DFT results

Cu2CdGeSSe3 [Cm], P = 2 GPa
functional: MS2
calculated smallest direct gap: 0.276 eV

KNaCu$_{2}$Se$_{2}$ [No. 164], -1% isotropic strain within the (0001) plane
functional: mTASK
calculated smallest direct gap: 1.592 eV

MgZn$_{4}$O$_{5}$ [No. 139]
functional: hybrid DFT (HSE06)
calculated smallest direct gap: 4.171 eV
experiment: Zn0.8Mg0.2O (alloy, Fm-3m): smallest direct gap = 4.73 eV (film, abstract says band gap)

Al2GeSe [I-42d], on the lattice of Al2GeS
functional: r2SCAN+rVV10
calculated smallest direct gap: 1.571 eV

GaAl$_{2}$N$_{3}$ [No. 156]
functional: hybrid DFT (HSE06)
calculated smallest direct gap: 4.344 eV
experiment: GaAl2N3 (alloy, P63mc): band gap = 4.87 eV (film, optical transmittance and reflectance)

Cd$_{2}$HgSe$_{3}$ [No. 115]
functional: hybrid DFT (HSE06)
calculated smallest direct gap: 0.891 eV

silicon carbide (SiC) [No. 44]
functional: SCAN0
calculated smallest direct gap: 3.421 eV
experiment: SiC (3C, F-43m): smallest direct gap = 6.0 eV (298 K)

MgSc$_{2}$HfO$_{6}$ [No. 146]
functional: DD-RSH-CAM
calculated smallest direct gap: 8.113 eV

GaAl$_{2}$P$_{2}$As [No. 156], under 0.5 GPa
functional: PBE0-1/3
calculated smallest direct gap: 3.849 eV

CsLiSnBr$_{4}$Cl$_{2}$ [No. 5]
functional: hybrid DFT (HSE06)
calculated smallest direct gap: 3.456 eV

HfNb$_{3}$O$_{6}$ [No. 148]
functional: hybrid DFT (HSE06)
calculated smallest direct gap: 2.265 eV

Cd3Sn3S4Se2 [P3m1], on the lattice of Pb3Sn3S4Se2
functional: mBEEF
calculated smallest direct gap: 0.757 eV